DFT results

crystal, space group, case, theory, volume per atom [Å^3/atom], lab value
palmierite-type Ba3Nb2O8, R-3m, -, LDA, 16.3, volume 17.29 Å³/atom (diffraction)
Heusler HfPd₂Sn, -, +1.6% isotropic strain within the (001) plane, PBEsol, 17.3, -
orthorhombic Mg₃SSe₂, Immm, -, TM, 19.1, -
Pt5Al3, Cmmm, -, vdW-DF-cx, 14.6, -
MgZn3S3Se, Amm2, -, HSE06, 21.4, -
trigonal ordered Sn₀.₁₂₅Ge₀.₇₅Si₀.₁₂₅, P3m1, -, PBEsol, 23.8, -
Ba2CuZn, R3m, at 4.5 GPa, rev-vdW-DF2, 27.2, -
orthorhombic Mo₃RhAl₄, Cmmm, -, PBEsol, 14.5, -
K2CaMgAs2, P-4m2, -, r2SCAN+rVV10, 29.4, -
tetragonal InAl₃P₂As₂, P-4m2, -1% [110] uniaxial strain, PET-OMAD-S (machine-learned potential), 22.7, -
tetragonal CsSrBi, P4/nmm, -, optB88-vdW, 51.2, -
rhombohedral HgSiF₆, R-3, -, PET-MAD-S 1.6 (machine-learned potential), 12.5, -
orthorhombic HfSn₂GeO₈, Pmmm, -, AM05, 11.6, -
TiZn5Sb, P4/mmm, -, PBEsol, 16.9, -
SnGeSi6, R3m, -, PET-MAD-S 1.6 (machine-learned potential), 22.1, -
Sc3RuAg2, P4/mmm, +1% uniaxial strain along [001], HSEsol, 18.4, -
cubic AgCuSb, F-43m, -3% isotropic strain within the (001) plane, PBEsol, 18.6, -
monoclinic Pd₂Pt₂Ge, Pm, -, PBEsol, 15.6, -
monoclinic IrRhPt₁₀, C2/m, +1.5% isotropic strain within the (001) plane, HSE12, 14.9, -
hexagonal CsY₂TlSe₄, P-6m2, -, PBEsol, 29.5, -
tetragonal In₂Ga₅N₇, I-4m2, -, PET-OMAD-S (machine-learned potential), 12.5, -
zinc-blende HgTe, -, +1.2% isotropic strain within the (001) plane, PBEsol, 34.8, unstrained HgTe (F-43m): volume 33.70 Å³/atom (diffraction)
trigonal BaRhSbO₆, P312, -, SevenNet-0+D3(BJ) (machine-learned potential), 15.6, -
rhombohedral Tl₂NbIO₆, R3m, -, BEEF-vdW, 17.2, -